Computed values

orthorhombic MgSiN2 / r²SCANh (remark: without LO-TO splitting) / highest phonon wavenumber at q = 0 (without LO–TO splitting): 981 cm^-1 [experimental value: highest zone-centre phonon 1026 cm⁻¹ (wurtzite-derived orthorhombic, powder, Raman)]
LiGaSi2As4 [I-4, No. 82] / r²SCANh (remark: without LO-TO splitting) / highest phonon wavenumber at q = 0 (without LO–TO splitting): 460 cm^-1
θ-Al2O3 [C2/m, No. 12] / r2SCAN meta-GGA (remark: without LO-TO splitting) / highest phonon wavenumber at q = 0 (without LO–TO splitting): 843 cm^-1 [experimental value: Al2O3 (corundum, R-3c): highest zone-centre phonon 751 cm⁻¹ (ceramic, Raman backscattering)]
Na9Li3Fe6(PO4)8 [R3, No. 146] / r²SCAN+U (remark: without LO-TO splitting) / highest phonon wavenumber at q = 0 (without LO–TO splitting): 1126 cm^-1
Ca2Nb2O7 [P21] / r2SCAN meta-GGA (remark: without LO-TO splitting) / highest phonon wavenumber at q = 0 (without LO–TO splitting): 874 cm^-1
Cs2RbTaO4 [R-3, No. 148] / PBE0 (remark: without LO-TO splitting) / highest phonon wavenumber at q = 0 (without LO–TO splitting): 850 cm^-1
TiNbVO6 [P21] / r2SCAN meta-GGA (remark: without LO-TO splitting) / highest phonon wavenumber at q = 0 (without LO–TO splitting): 822 cm^-1
LuCdF5 [C2/c, No. 15] / PBE0 (remark: without LO-TO splitting) / highest phonon wavenumber at q = 0 (without LO–TO splitting): 535 cm^-1
W3TeO12 [P1, No. 1] / r²SCAN+U (remark: without LO-TO splitting) / highest phonon wavenumber at q = 0 (without LO–TO splitting): 1047 cm^-1
KBaInMoO6 [F-43m, No. 216] / r2SCAN meta-GGA (remark: without LO-TO splitting) / highest phonon wavenumber at q = 0 (without LO–TO splitting): 831 cm^-1
ZnTiN2 [P3m1, No. 156] / r²SCANh (remark: without LO-TO splitting) / highest phonon wavenumber at q = 0 (without LO–TO splitting): 727 cm^-1
TaOBr3 [P21/m] / r2SCAN meta-GGA (remark: without LO-TO splitting) / highest phonon wavenumber at q = 0 (without LO–TO splitting): 427 cm^-1
Zn3HfTi2N6 [P31m, No. 157] / r²SCANh (remark: without LO-TO splitting) / highest phonon wavenumber at q = 0 (without LO–TO splitting): 723 cm^-1
La2Ti2O5S2 [I4/mmm] / r2SCAN meta-GGA (remark: without LO-TO splitting) / highest phonon wavenumber at q = 0 (without LO–TO splitting): 886 cm^-1
Zn3Ru8Te19 [Pmn21, No. 31] / r²SCAN+rVV10 (remark: without LO-TO splitting) / highest phonon wavenumber at q = 0 (without LO–TO splitting): 270 cm^-1
CoTiTa2O8 [Immm] / r²SCAN+U (remark: without LO-TO splitting) / highest phonon wavenumber at q = 0 (without LO–TO splitting): 835 cm^-1
YMg5Al9C10 [P1, No. 1] / r²SCANh (remark: without LO-TO splitting) / highest phonon wavenumber at q = 0 (without LO–TO splitting): 756 cm^-1
zinc-blende GaAs [F-43m] / HSE06+D3 (remark: without LO-TO splitting) / highest phonon wavenumber at q = 0 (without LO–TO splitting): 280 cm^-1 [experimental value: highest zone-centre phonon 269 cm⁻¹ (far-infrared ellipsometry)]
DyScS3 [Pnma, No. 62] / r²SCANh (remark: without LO-TO splitting) / highest phonon wavenumber at q = 0 (without LO–TO splitting): 365 cm^-1
CrNbO4 [P2/c, No. 13] / PBEsol+U (remark: without LO-TO splitting) / highest phonon wavenumber at q = 0 (without LO–TO splitting): 785 cm^-1
Li2PdC2 [P-3m1] / HSE06 hybrid DFT (remark: without LO-TO splitting) / highest phonon wavenumber at q = 0 (without LO–TO splitting): 1958 cm^-1
CaMg5Ta2O2N6 [Imm2, No. 44] / r2SCAN meta-GGA (remark: without LO-TO splitting) / highest phonon wavenumber at q = 0 (without LO–TO splitting): 808 cm^-1
TaO(AsO4) [Cmc21, No. 36] / r2SCAN meta-GGA (remark: without LO-TO splitting) / highest phonon wavenumber at q = 0 (without LO–TO splitting): 1057 cm^-1
LiMgScWN4 [Pc] / r2SCAN meta-GGA (remark: without LO-TO splitting) / highest phonon wavenumber at q = 0 (without LO–TO splitting): 880 cm^-1
YTiRuO6 [Pna21, No. 33] / r2SCAN meta-GGA (remark: without LO-TO splitting) / highest phonon wavenumber at q = 0 (without LO–TO splitting): 803 cm^-1
ZnCN2 [R-3m] / r2SCAN meta-GGA (remark: without LO-TO splitting) / highest phonon wavenumber at q = 0 (without LO–TO splitting): 2071 cm^-1
FeVO4 [P-1, No. 2] / r²SCAN+U (remark: without LO-TO splitting) / highest phonon wavenumber at q = 0 (without LO–TO splitting): 824 cm^-1
ZnAs2 [Pna21, No. 33] / r²SCANh (remark: without LO-TO splitting) / highest phonon wavenumber at q = 0 (without LO–TO splitting): 277 cm^-1
BaSrMn2O6 [Fm-3m, No. 225] / r²SCAN+U (remark: without LO-TO splitting) / highest phonon wavenumber at q = 0 (without LO–TO splitting): 721 cm^-1
RbBa2GeO4F [I4/mcm, No. 140] / r2SCAN meta-GGA (remark: without LO-TO splitting) / highest phonon wavenumber at q = 0 (without LO–TO splitting): 725 cm^-1
LuBO3 [Imma, No. 74] / PBE0 (remark: without LO-TO splitting) / highest phonon wavenumber at q = 0 (without LO–TO splitting): 1280 cm^-1
Ba2SiO3(CN2) [P-62m] / PBE0 (remark: without LO-TO splitting) / highest phonon wavenumber at q = 0 (without LO–TO splitting): 2130 cm^-1